formula  symmetry  system  theory  remark  calculated Eg [eV]  experiment
TiPdGe  P63mc, hexagonal  -  DFT (PBEsol)  -  0.0  -
C3NH5Br  P-1  -  HSE06+D3  -  4.9  -
LiInI4O12  P-1, triclinic  2D sheet, 1 monolayer  GW (G₀W₀@r²SCAN)  -  6.0  bulk LiInI4O12 (P-1): band gap = 4.27 eV (optical diffuse reflectance)
Ca2Cu2Ga  -  thin (100)-oriented layer, ca. 8 Å thick, outermost calcium exchanged for magnesium  HISS  -  0.0  -
K2Li2HfSe4  C2/m  (010) surface, 6.0 Å film  DFT (r2SCAN)  -  0.9  -
Mn4CoTe6  R-3  -  PBEsol+DMFT  -  0.0  -
Sr3Cr2O8(100) slab  C2, monoclinic  8.6 Å thick  hybrid DFT (HSE06)  -  1.4  -
ScSbSe(110) slab  P4/nmm, tetragonal  13.4 Å thick  hybrid DFT (HSE06)  -  0.0  -
CdHg4S5  I-4, tetragonal  -  hybrid DFT (HSE06)  -  0.7  -
NbV2W3Mo6(010) slab  Cmmm, orthorhombic  9.4 Å thick  hybrid DFT (HSE06)  -  0.0  -
Cu3Ge  I4/mmm, tetragonal  -  hybrid DFT (HSE06)  -  0.0  -
HfSn2Se6  P-31m, trigonal  2D sheet, 3 monolayers  HSE06+D3  -  1.1  -
Ta2CrS6  C2/m, monoclinic  2D sheet, 2 monolayers  HSEsol  -  0.0  -
Mn4AlSnC2(11-20) slab  P-6m2, hexagonal  4.4 Å thick  DFT (PBEsol)  not the ground state  0.0  -
TiRuRhAl(110) slab  F-43m, cubic  10.6 Å thick  optB88-vdW  -  0.0  -
ScAg8Zn2  C2/m  (110) surface, 11.9 Å film  hybrid DFT (HSE06)  -  0.0  -
NbPdZn2  -  thin (110)-oriented layer, thickness ≈ 8 Å, indices referred to the ordered cell  hybrid DFT (HSE06)  -  0.0  -
Fe2Ge8As3P5  P1, triclinic  -  r²SCAN+rVV10  -  0.9  -
Sr2Ir  -  (110) film, about 8 Å thick, with Pt for the outermost Ir  DFT (PBEsol)  -  0.0  -
Cu4AgPd2In3Sn2  Cm, monoclinic  -  hybrid DFT (HSE06)  -  0.0  -
Mn2Rh3Ge(11-20) slab  P-3m1, trigonal  6.4 Å thick  hybrid DFT (HSE06)  -  0.0  -
Ti4Nb3Pt2  -  thin (10-10)-oriented layer, slab thickness of about 8 Å, indexed in the ordered cell, Pt atoms nearest the surface replaced with Au  HSE12s  -  0.0  -
Ba2CaFeO6(110) slab  Fm-3m, cubic  8.7 Å thick  DFT (r2SCAN)  -  0.0  -
Nb6MoCr  I4/mmm, tetragonal  -  hybrid DFT (HSE06)  -  0.0  -
Sc5AgS8  F-43m, cubic  -  hybrid DFT (HSE06)  -  2.5  -
NbZrTi2As2  Cmcm, orthorhombic  -  DFT (r2SCAN)  -  0.0  -
SrNi2Ga2(100) slab  P4/nmm, tetragonal  4.2 Å thick  PBEsol+DMFT  -  0.0  -
Mg5Au6Ga(001) slab  Immm, orthorhombic  20.8 Å thick  DFT (r2SCAN)  -  0.0  -
AgBi2F8  C2/m  (110) surface, 3.5 Å film  hybrid DFT (HSE06)  -  0.0  -
CaPd2Sn  P63/mmc  (10-10) surface, 7.9 Å film  HSE12  -  0.0  -
FeCo3Pt  P21/m, monoclinic  -  PBEsol+DMFT  -  0.0  -
Ni2Ge3O8  C2/m, monoclinic  -  r²SCAN+rVV10  -  2.1  -